Computed values

DFT-r2SCAN gives ordered PdAl0.75In1.25 (P-43m) a bulk modulus K of 100 GPa. SOGGA11 gives ordered Sc0.75Al0.25N (Pm-3m) (P = 5 GPa) a calculated lowest direct band-gap energy E_dir of 0.535 eV. vdW-DF-cx predicts that NiNb (P21/m) has a mean density of states in a window of roughly ±0.2 eV centred on EF of 1.093 states/eV per atom and a mean Fermi velocity ⟨vF⟩ of 2.975 10⁵ m/s. DFT-r2SCAN predicts that wolframite-type ScNbO4 (P2/c) (+2% uniaxial strain along [001], other dimensions held) has a mean nearest-neighbour (NN) spacing of 1.953 angstrom, a shortest O–X distance (X in the first shell) of 1.888 angstrom and a longest O bond length in the first coordination shell of 2.196 angstrom. DFT-PBEsol predicts that Nb2AuC (R-3m) (+1.5% biaxial (10-10) strain at constant perpendicular cell length) has a lowest zone-centre optic mode frequency (negative when imaginary) of 70.51 cm^-1. r2SCAN+SOC predicts that LaYCu2In6 (Amm2) has a mean density of states in a window of roughly ±0.2 eV centred on EF of 0.258 states/eV per atom. mBJ gives ordered Mg0.5Cd0.5O (R3m) (remark: doubtful) a hole effective mass (harmonic mean over directions) of 1.359 m_0. DFT-r2SCAN predicts that RbK4CuO2Te (P4/mmm) has an ε(0) of 7. PET-OMAD-S (machine-learned potential) predicts that cesium zirconium chloride (P-3m1) has a cell volume per atom of 30 Å^3/atom. In the lab, Cs2ZrCl6 (Fm-3m) shows a volume of 31.50 Å³/atom (diffraction). DFT-PBEsol gives BaO (P63/mmc) (remark: without LO-TO splitting) a maximum zone-center phonon frequency (no LO-TO splitting) of 253 cm^-1. In the lab, BaO (Fm-3m) shows a highest zone-centre phonon of 146 cm⁻¹ (infrared TO mode). DFT-r2SCAN gives Mg6ZnO7 (R-3m) (P = 2 GPa) a volume change of -1.121 %. r2SCAN+SOC gives Ti3GeN2 (P63/mmc) an enthalpy of formation of -1.5 eV/atom. DFT-HSE06 predicts that K2NiF4-type rubidium tetrafluorozincate (I4/mmm) has a calculated band gap of 6.7 eV. DFT-r2SCAN gives Be3ZnTe4 (P-43m) an ε(0) of 9. PET-OMat-S (machine-learned potential) gives TiHfGe (P4/nmm) a cell volume per atom of 18 Å^3/atom. HISS predicts that HfZrSbP (R3m) has a calculated band gap of 0.0 eV. PET-OMat-S (machine-learned potential) predicts that KMg2Cd2Sb3 (R-3m) has a lowest zone-centre optic mode frequency (negative when imaginary) of 31.16 cm^-1. MACE-MPA-0 (machine-learned potential) gives FeAuF6 (R-3) a lowest zone-centre optic mode frequency (negative when imaginary) of -75.79 cm^-1. DFT-HSE06 predicts that inverse Heusler Mn2NiGa (F-43m) has a calculated band gap of 0.0 eV. DFT-r2SCAN predicts that ordered ZnS0.375Se0.625 (R3m) has an a-axis lattice constant of 3.933 angstrom, a lattice constant c of 77.11 angstrom, a ρ_calc of 4.891 g cm⁻³ and a mean nearest-neighbour (NN) spacing of 2.387 angstrom. AK13 predicts that K2RbSc3Se6 (Cm) has a mean electronic dielectric constant ε∞ of 5.147 and a n∞ (orientational average) of 2.269. DFT-r2SCAN gives V2PdAgS4 (P-3m1) (remark: doubtful: two programs disagree under PBEsol) a lattice constant c of 15.18 angstrom and a ⟨dNN⟩ (Ag site, 2-fold coordination) of 2.409 angstrom. PET-OMAD-S (machine-learned potential) predicts that Cu3PS4 (P-43m) has a bulk modulus K of 94 GPa. DFT-HSE06 predicts that In3Al3Sb2As4 (P3m1) (under biaxial strain of -2% in the (11-20) plane) has an a-axis lattice constant of 4.235 angstrom, a lattice constant c of 20.55 angstrom, a ρ_calc of 4.957 g cm⁻³, a mean nearest-neighbour (NN) spacing of 2.539 angstrom, a shortest Al–X distance (X in the first shell) of 2.425 angstrom and a longest Al bond length in the first coordination shell of 2.631 angstrom.